Within hybrid DFT (HSE06), K2BaGeSSe3 (P1, triclinic) is found to have a volume of 30.7 Å^3/atom.
Within DFT (LDA), GaMn4C2As (P-6m2, hexagonal) (at 4.5 GPa) (remark: doubtful) is found to have a volume of 10.2 Å^3/atom.
Within DFT (r2SCAN), SnPt2U (P63/mmc, hexagonal) (+2.4% biaxial strain in the (0001) plane) (remark: doubtful: the cell isn't fully relaxed) is found to have a volume of 22.3 Å^3/atom.
Within SevenNet-l3i5 (machine-learned potential), CoRu5Mn2 (P3m1, trigonal) is found to have a volume of 13.8 Å^3/atom.
MgGaAlO4 (R3m, rhombohedral) was studied in DFT (LDA), where its volume equals 10.2 Å^3/atom.
ZnAgY4 (P4/mmm, tetragonal) was studied in MACE-MPA-0 (machine-learned potential), where its volume equals 27.1 Å^3/atom.
Within MACE-MPA-0 (machine-learned potential), LiSb3O4Br2 (Amm2) (+2% biaxial strain in the (100) plane) is found to have a volume of 19.0 Å^3/atom.
Measurements on unstrained YSe (Fm-3m) find a volume of 23.76 Å³/atom (diffraction). B1 YSe (+1.6% uniaxial strain along [001]) was studied in DFT (r2SCAN), where its volume equals 24.2 Å^3/atom.
As measured, Cs2KCrF6 (Fm-3m) has a volume of 18.25 Å³/atom (diffraction). Within LDA+U, Cs2KCrF6 (Fm-3m) is found to have a volume of 16.7 Å^3/atom.
CrO (P42/mmc) (-1.6% biaxial strain in the (001) plane) was studied in MACE-MPA-0 (machine-learned potential) (remark: doubtful: it relaxed to a cell whose proportions differ from the given one's by over 8%), where its volume equals 12.7 Å^3/atom.
Within DFT-PBEsol, Co2NiGe3 (P4/mmm) is found to have a volume of 12.1 Å^3/atom.
Cd2Pb3S5 (I4/mmm, tetragonal) (+0.75% biaxial strain in the (100) plane) was studied in PET-OMat-S (machine-learned potential), where its volume equals 25.0 Å^3/atom.